Simulation summary

Formula  Symmetry  Case  Theory  Remark  Result  measured
ScAgV2O7  C2  Mo_V, sublattice concentration 1/6  PBEsol+DMFT  -  largest persistent d-electron local moment in the paramagnet 0.768 μ_B; largest instantaneous d-electron local moment 1.636 μ_B  -
CoNiSi2  P21  (100) facet, slab thickness = 8.8 Å  GGA-PBEsol  -  specific surface energy 2.32 J m⁻²  -
Sr3MnNi2O9  P-3m1  -  r²SCAN  -  average DOS within approximately ±0.4 eV of the Fermi level 0.792 states/eV per atom; spin polarization ratio near the Fermi energy -18.13 %; maximum local spin moment 2.690 μ_B  -
Sc4ZrRh5  P4/mmm  -  vdW-DF  -  calculated Eg 0.00 eV  -
Sr2Cu3Ga4Ge  P-4m2  Al_Ge, sublattice concentration 1/4  HSE  -  substitution energy E_sub -0.13 eV  -
BaSr3Pd2Ag6Ga8  Fmm2  -  r2SCAN+SOC  doubtful: it includes the strain energy of another functional's geometry  formation enthalpy -0.40 eV per atom  -
Y2InSn2  P4/mbm  (100) facet, slab thickness = 7.7 Å  GGA-PBEsol  doubtful  average DOS within approximately ±0.2 eV of the Fermi level 0.525 states/eV per atom  -
Sc4Ge2O  I4/mmm  (100) surface, 8.3 Å film  GGA-PBEsol  -  calculated Eg 0.00 eV  -
Ti5AuIn4  P4/mmm  V_In[0] (site 1 of 2), 40 atoms per supercell  r²SCAN  -  average DOS within approximately ±0.4 eV of the Fermi level 0.925 states/eV per atom  -
CoAl2Si2  C2/m  -  PET-OMat-S (machine-learned potential)  -  volume 14.3 Å3/atom  -
Cu4SnPb7  P-43m  -  r²SCAN  -  density 10.19 g/cm^3; mean NN distance 2.859 Å; lattice constant a 6.674 Å; average bond length from Sn to its 4 closest atoms 2.796 Å; average bond length from Pb to its 4 closest atoms 2.904 Å  -
SnPtO4  P2/m  vanadium at the Sn position, sublattice concentration 1/4  GGA-PBEsol  -  net μ_spin per cell 1 μ_B; maximum local spin moment 0.803 μ_B  -
CaRuCuSi2  I-4m2  -  GGA-PBEsol  -  volume 16.0 Å3/atom  -
TiPtAu  I4mm  (110) surface, 11.8 Å film  r2SCAN+SOC  doubtful: it includes the strain energy of another functional's geometry  specific surface energy 1.54 J m⁻²  -
Ta5Mo4Ni  P4/mmm  -  vdW-DF-cx  -  average DOS within approximately ±0.2 eV of the Fermi level 0.801 states/eV per atom  -
ZnReF6  R-3  Cd substituting for Zn, 1 in 4  r²SCAN  -  net μ_spin per cell 12 μ_B; maximum local spin moment 1.787 μ_B  -
CaCu3Ge4O12  Im-3  -  GGA-PBEsol  -  volume 9.5 Å3/atom  -
Sr3CaIrO6  R-3c  F_O, sublattice concentration 1/24  GGA-PBEsol  -  substitution energy E_sub -0.90 eV  -
La4PtPd3  Pmm2  Pd_Pt[0], 32 atoms per supercell  GGA-PBEsol  -  average DOS within approximately ±0.4 eV of the Fermi level 0.764 states/eV per atom  -
ordered SnGe0.5Si1.5N4  Cm  O_N (site 1 of 6), sublattice concentration 1/16  r²SCAN  -  substitution energy E_sub -1.55 eV  -
Ba3NiGe2O8  P-3m1  Al_Ge, sublattice concentration 1/4  r2SCAN+rVV10  -  net μ_spin per cell 5 μ_B; maximum local spin moment 1.962 μ_B  -
Hf2NiGe2  C2/m  (010) facet, slab thickness = 3.9 Å  BLYP  doubtful: it includes the strain energy of another functional's geometry  specific surface energy 1.22 J m⁻²  -
β-platinum dioxide  Pnnm  V_O[0], 24 atoms per supercell  HLE17  -  calculated maximum gap around the Fermi energy 0.318 eV; calculated E_LUMO − E_HOMO 0.318 eV  PtO2 (P-3m1): band gap 1.3 eV (film, optical)
Sr3Au9Ag2  C2/m  Zn_Au (8-fold site), sublattice concentration 1/18  WC  doubtful: it includes the strain energy of another functional's geometry  substitution energy E_sub -0.24 eV  -
Na2ZnSiSe4  I-4  (100) facet, slab thickness = 10.0 Å  HSE  -  calculated lowest direct bandgap 3.251 eV  -
Mg2Zn8Se2TeS7  Pm  -  LDA  -  calculated Eg 0.84 eV  -
Mn3Fe4Pd3Ni4  P4mm  Cu_Ni (site 4 of 4), x_Cu = 12.5%  GGA-PBEsol  -  average DOS within approximately ±0.4 eV of the Fermi level 0.937 states/eV per atom; spin polarization ratio near the Fermi energy -41.07 %; net μ_spin per cell 50.43 μ_B; maximum local spin moment 3.674 μ_B  -
TaSnSe2  P63/mmc  (11-20) surface, 5.1 Å film  v2-sregTM  -  E_vac − EF 4.67 eV  -
PtAgCu2  P4/mmm  (110) facet, slab thickness = 3.9 Å  EV93  doubtful  E_vac − EF 4.34 eV  -
SrMg5Zn2  Immm  V_Mg[0] (10-fold site), 24 atoms per supercell  AM05  -  average DOS within approximately ±0.4 eV of the Fermi level 0.504 states/eV per atom  -
YGe2NbO8  I-4m2  Sb_Ge (site 1 of 2), sublattice concentration 1/6  HSE  -  calculated E_LUMO − E_HOMO 0.000 eV  -
TaRuCoGa  F-43m  neutral Ru vacancy, 32-atom cell  r²SCAN  -  mean radial displacement of the defect's first coordination shell (positive outward) -0.094 Å; largest displacement magnitude among host-lattice atoms 0.109 Å  -